Calculated properties

| formula | space group | theory | result | measured |
|---|---|---|---|---|
| LaN3Yb2 | P6_3/mmc | r²SCAN | formation energy -1.51 eV/atom | - |
| Rb3SbSeTe3 | R3m | r2SCAN+rVV10 | magnetic moment 0.00 μB/atom | - |
| kagome iron germanide | - | r²SCAN | volume 14.7 Å³/atom | FeGe (P213): volume = 12.89 Å³/atom (diffraction) |
| RhSb4SnZr10 | I422 | r²SCAN | magnetic moment 0.00 μB/atom | - |
| HfNbNi2 | P-1 | r²SCAN | formation energy -0.33 eV/atom | - |
| CuLa2O5Y | Pmmm | r²SCAN | formation energy -3.00 eV/atom | - |
| Fr4SnTe4(101) surface | P-42_1c | r2SCAN+rVV10 | surface energy 0.18 J/m2 | - |
| GaSb4Tl3 | I-43m | r2SCAN+rVV10 | density 8.75 g/cm³; energy above competing phases 222 meV/atom; cohesive energy 2.51 eV/atom; states at Fermi level 0.53 per eV per atom | - |